Computed values

According to RPA@r²SCAN, Au2CdZn (P4/mmm) (started as Cmmm) has an energy relative to the P4/mmm structure of 35.80 meV/atom.

According to rigid-ion Morse (force field), MgAl2O4 (R3m) has a volume of 9 Å³ per atom. Experimentally, MgAl2O4 (Fd-3m) has a volume of 9.45 Å³/atom (diffraction).